bixbyite yttrium sesquioxide, cobalt hopping between interstitial positions, +1 charge state, unpaired electrons: 2 by HSE → migration barrier for 3D diffusion 1.13 eV
UNi2Ge2 (space group I4/mmm), (101) surface, ending in half a plane of U over Ni by r²SCAN → work function φ 3.3 eV
Cu₄InSc (100) surface (space group F4̄3m, cubic), top layer half a layer of Sc, then 2 Cu by r²SCAN → work function φ 3.4 eV
MgCd2Te3 (space group Cc), (010) surface, ending in MgCdTe2 over MgCdTe2 and, on the other side, ending in Cd2Te2 over MgCdTe2 by r2SCAN+rVV10 → mean E_surf 0.40 J m-2, average isotropic surface stress (positive = tensile) 0.2 N/m
C₁₃H₁₁ClCuN₃ (space group Cmc2₁, orthorhombic), carbon vacancy, site 8b at 0.18 0.49 0.23, in equilibrium with the phases into which the crystal would decompose by r2SCAN+rVV10 with HSE06 band edges → defect formation energy E^f for a mid-gap Fermi level 0.17 eV
Tutton's salt Cs₂Fe(SO₄)₂·6H₂O (102̄) surface, top layer H (out of OH), then O, 2 H, H, O (out of OH) and OH by r2SCAN+U → m_loc of the uppermost Fe sites 3.43 μ_B
rocksalt stannous selenide (100) surface (space group Fm3̄m, cubic), top layer SnSe, then SnSe by r2SCAN+rVV10 → work function φ 3.9 eV [lab value: SnSe (Pnma): work function = 4.8 eV ((100) face, XPS secondary-electron cut-off)]
wurtzite-stannite CZSiS (230) surface, top layer half a layer of Cu₂ZnSiS₄, then Cu₂ZnSiS₄, from the bulk band edges by HSE → electron affinity 3.1 eV
C₂₁H₁₄BrClN₂ (space group P1̄, triclinic), sulfur substitutional on chlorine, in equilibrium with the phases into which the crystal would decompose by r2SCAN+rVV10 with HSE06 band edges (remark: Its formation energy is below zero at every Fermi level, so either the crystal takes up this defect in bulk, or a competing phase that would limit it isn't listed) → energy of formation for net charge +1 with the electron chemical potential at the VBM 0.42 eV, energy of formation for net charge 0 with the electron chemical potential at the VBM -0.20 eV, energy of formation for net charge -1 with the electron chemical potential at the VBM 1.99 eV
ordered ferroelectric Hf₀.₅Zr₀.₅O₂, iron hopping between interstitial positions, neutral, unpaired electrons: 2 by HSE (remark: this method missed its lab check) → activation energy for migration along [1 0 0] 1.73 eV
O₉Ru₃Sr (021) surface (space group P2₁/m, monoclinic), top layer O, then O and Ru₂O by r²SCAN → work function φ 5.3 eV
FeB-type titanium monosilicide, dilute Hf dopant by r²SCAN (remark: it replaces Ti) → enthalpy of solution at saturation 0.20 eV, ΔV on adding the solute 4.9 Å³ per solute atom